First-principles data

Ni₂CoRuSi₈ (No. 8), +3.6% shear strain between [100] and [010] by PET-OMat-S (machine-learned potential) => E(ε) − E(0) 2.221 meV atom⁻¹, τ 1.476 GPa
Mg4Zn3O7 (Cm), +3% uniaxial strain along [001], other dimensions held by DFT-LDA => electron effective mass 0.27 m_0
GaSc₅N₆ (No. 123), +2% biaxial strain in the (001) plane by MACE-MPA-0+D3(BJ) (machine-learned potential) => volume 11.3 Å³/atom
cadmium gallate (No. 82) by DFT (PBEsol) => calculated direct band gap 1.774 eV [experiment: CdGa2O4 (Fd-3m): band gap = 3.5 eV (powder, diffuse reflectance)]
Mo₂SSe₃ (No. 156) by GFN1-xTB (tight binding) (remark: doubtful: it relaxed to a cell whose proportions differ from the given one's by over 8%) => calculated E_gap 0.44 eV
ZrHfBaCaO₆ (No. 6), +1% uniaxial strain along [100] by DFT (r2SCAN) => calculated E_gap 4.11 eV
hafnium titanate (No. 115), on the lattice of HfSnO4 by DFT (PBE) => calculated direct band gap 2.301 eV
Zn₃CdMg₂O₆ (No. 47), -0.8% biaxial strain in the (001) plane by revPBE => calculated E_gap 1.20 eV